orthorhombic Sb4Se3Te3 (space group No. 31), +1% biaxial strain in the (010) plane / HSE06@PBE / computed minimum direct band gap 0.759 eV
tetragonal Bi2O2S (space group No. 139) / PET-OMat-S (machine-learned potential) / volume 18.1 Å³ per atom
NbW2Mo (space group Pmmm), +3.38% shear strain between [100] and [001] / GGA-PBE / DOS within ~0.2 eV of EF 0.419 states/eV per atom / Fermi-surface average of vF 7.688 10⁵ m/s
GaAl2B2N5 (space group R3m), R3m order with 25% unlike pairs / SevenNet-l3i5 (machine-learned potential) / volume 9.0 Å³ per atom
Cu2MnGaTe4 (space group I-4) / PET-OMat-S (machine-learned potential) / bulk elastic modulus 48 GPa
trigonal Te (space group No. 154), +1.6% uniaxial strain along [11-20] / PBE+D3(BJ) / lowest optical-branch frequency at the BZ center (negative for an imaginary mode) 80.20 cm-1
CdHg2Zn2S5 (space group Imm2) / mBJ / computed band-gap energy 1.86 eV
cubic Ir2Sb (space group No. 225) / r²SCAN / E_f 0.08 eV per atom
rutile SnO2 / HSE06@PBE / computed band-gap energy 2.75 eV; vs measured: band gap = 3.6 eV (300 K, optical)
cubic SnS (space group No. 225), on the lattice of PbS / SevenNet-l3i5 (machine-learned potential) / isotropic shear modulus μ (Hill approximation) 20.74 GPa / VRH-averaged elastic modulus E 52.93 GPa / C11 83.29 GPa / C12 17.50 GPa / C44 15.09 GPa / ν_VRH 0.276; vs measured: unstrained SnS (Pnma): shear modulus = 23.11 GPa (polycrystal, 97% dense, ultrasonic speeds), Young's modulus = 39.6 GPa (ultrasonic pulse echo), Poisson's ratio = 0.37 (ultrasonic pulse echo)
monoclinic Zn4SeTe3 (space group No. 6) / GGA-PBEsol / average electron effective mass 0.10 m0
cubic Li3SrScTe4 (space group No. 215) / GGA-PBE / volume 34.5 Å³ per atom
trigonal PbAl2SnO6 (space group No. 164) / SevenNet-l3i5 (machine-learned potential) (remark: without LO-TO splitting) / ω_max(Γ) 762 cm-1
CaBaH4 (space group P-6m2) / PBE+D3(BJ) / computed band-gap energy 0.56 eV
orthorhombic La2AuCuSe4 (space group No. 28), -1.2% biaxial strain in the (001) plane / GGA-PBEsol / directionally averaged hole effective mass (harmonic mean) 0.827 m0 / E(ε) − E(0) 1.918 meV/atom / mean in-plane stress (negative in compression) -1.075 GPa
CdI2-type PdTe2, +1% biaxial strain in the (0001) plane / GGA-PBE / unit cell dimension a 4.130 Å / lattice parameter c 5.146 Å / density 7.900 g/cc / mean nearest-neighbor separation 2.739 Å / distance from palladium to the closest atom in its first coordination shell 2.739 Å / distance from Pd to its farthest first-shell neighbor 2.739 Å; vs measured: unstrained PdTe2 (Cd(OH)2 (C6) type, P-3m1): density = 8.3 g/cm³ (single crystal, X-ray density); unstrained PdTe2 (P-3m1): a = 4.024, c = 5.113 Å (113 K, diffraction)
monoclinic TiSi2N4 (space group No. 9), on the lattice of GeSi2N4 / GGA-PBE / computed band-gap energy 2.04 eV
NbVO5 (space group Cm) / rSCAN / computed minimum direct band gap 2.169 eV
tetragonal Fe3Pd2 (space group No. 139) / PET-OMat-S (machine-learned potential) / isotropic shear modulus μ (Hill approximation) 47.28 GPa / VRH-averaged elastic modulus E 128.9 GPa / ν_VRH 0.363 / polycrystalline longitudinal sound velocity 4.832 km/s / polycrystalline transverse sound velocity 2.240 km/s / θD from the mean sound velocity 316.2 K
monoclinic Ge5Si7 (space group No. 8) / RPBE / directionally averaged hole effective mass (harmonic mean) 0.165 m0
Mg6S5Se (space group P3m1) / GGA-PBEsol / unit cell dimension a 4.036 Å / lattice parameter c 19.65 Å / density 2.307 g/cc / mean nearest-neighbor separation 2.454 Å
rhombohedral TiCoNiSi3 (space group No. 160) / PET-OMat-S (machine-learned potential) / volume 13.8 Å³ per atom
tetragonal Ag6InSn (space group No. 123), +1% biaxial strain in the (001) plane / LDA / volume 17.4 Å³ per atom
Sr2HfFeO6 (space group Fm-3m) / HSE / computed band-gap energy 0.00 eV